According to DFT-r2SCAN, the (310) surface plane of La5B2N6 (C2/m) has a surface formation energy of 1.13 J m⁻².
At the r2SCAN's bands fitted to HSE06's (with spin-orbit coupling) level, Si2BP (I-42d) shows a HSE06 band gap of the underlying bands, including spin–orbit coupling of 0.93 eV.
At the DFT-r2SCAN level, BeAl2S4 (I-4) shows a bulk modulus of 60 GPa.
At the DFT-r2SCAN level, HfMn6Sn6 (P6/mmm) shows a maximum on-site magnetic moment of 3.59 Bohr magnetons, a net magnetization of 0.00 T, a Fermi-level spin polarization magnitude of 0.00 % and an energy by which FM order is favored over the best competing order of -30 meV per magnetic atom. Experimentally, it has an ordered moment of 2.18 μB (powder, for Mn, 2 K, neutron diffraction).
According to DFT-HSE06, rock-salt ZnO (Fm-3m) has a computed Eg of 2.74 eV. Measurements on ZnO (P63mc) find a band gap of 3.37 eV (300 K).
At the DFT-HSE06 level, GePN3 (Cc) shows a ΔHf of -0.21 eV per atom.
At the Boltzmann equation in r2SCAN level, Sc3RhO (Cmcm) shows a r2SCAN BTE coherent share of κ_lat at 300 K of 5.36 % and a r2SCAN BTE mode-averaged phonon linewidth normalized by frequency at 300 K of 1.94 %.
According to DFT-r2SCAN, Li2In5 (C2/m) has a total magnetic moment per atom of 0.00 μB per atom.
According to r2SCAN+DMFT at 600 K with a fixed double counting, Fe6CoGe (R-3m) has a relative resistivity variation (assumed scattering rate 1/τ → 0.1/τ) of 4 %, a DMFT power factor in the paramagnetic state at 600 K of 0.0 μW/(cm K²) and a paramagnetic DMFT electronic thermal conductivity at 600 K of 12.7 W/(m·K).
According to r2SCAN, from the Fermi surface, KPtPb4 (Immm) has a mean free-carrier plasma frequency ωpl of 2.53 eV.
According to DD-r2SCANH with spin-orbit coupling, α-Zn2V2O7 (C2/c) has a computed Eg of 4.98 eV.
At the r2SCAN+rVV10 level, the (111) surface of Y3ZrO (P4/mmm) shows a surface formation energy of 1.32 J m⁻².
At the r2SCAN+rVV10 level, BiS2 (C2/m) shows a shear modulus μ of 21 GPa and a Young's modulus of 52 GPa.
At the DFT-HSE06 level, chalcopyrite MgSnAs2 (I-42d) shows an assured valence-band density of states effective mass at the HSE06 level of 0.46 m_0.
At the r2SCAN+rVV10 level, K3BaNb4O12 (Im-3m) shows a bulk modulus of 198 GPa.
According to DFT-HSE06, AgCu2PSe4 (I-42m) has a computed Eg (direct) of 1.25 eV.